First-principles data

formula & space group & functional & result & measured \\
\hline
Ra2AcBiO6 & C2/m & HSE06 & theoretical direct gap E$_g$^dir 3.78 eV & - \\
zinc-blende MgSe & F$\bar{4}$3m, No. 216 & r2SCANh & theoretical direct gap E$_g$^dir 3.87 eV; density 3.27 g/cm³; decomposition energy ΔE$_d$ (compound minus competing phases) 5 meV per atom & band gap 4.05 eV (zinc blende, 300 K); MgSe (rock salt, Fm-3m): density 4.21 g/cm³ \\
CsBiCl6 & R-3 & HSE06 & theoretical direct gap E$_g$^dir 2.07 eV & - \\
Cs2NiAs2 & Cmcm & HSE06 & theoretical direct gap E$_g$^dir 1.94 eV & - \\
cubic KAlO$_2$ & - & HSE06 & theoretical direct gap E$_g$^dir 4.56 eV & - \\
BiCuP$_2$Se$_6$ & P$\bar{3}$1c, No. 163 & HSE06 & theoretical direct gap E$_g$^dir 1.75 eV & band gap 1.2 eV (powder, 295 K, diffuse reflectance) \\
LiAlS2 & Pmc21 & HSEsol & theoretical direct gap E$_g$^dir 4.39 eV; density 2.11 g/cm³; decomposition energy ΔE$_d$ (compound minus competing phases) 10 meV per atom & - \\
CsPt$_2$AuSe$_4$ & Cmmm, No. 65 & HSE06 & theoretical direct gap E$_g$^dir 0.84 eV & - \\
KCuZnS2 & I-4m2 & HSE06 & theoretical direct gap E$_g$^dir 2.59 eV & - \\
Cs$_2$CuAuF$_8$ & Immm, No. 71 & HSE06 & theoretical direct gap E$_g$^dir 3.51 eV & - \\
CsAu$_2$As & Pnma, No. 62 & HSE06 & theoretical direct gap E$_g$^dir 2.12 eV & - \\
BaPb$_2$F$_6$ & P321, No. 150 & PBE0 & theoretical direct gap E$_g$^dir 5.76 eV; density 7.17 g/cm³ & - \\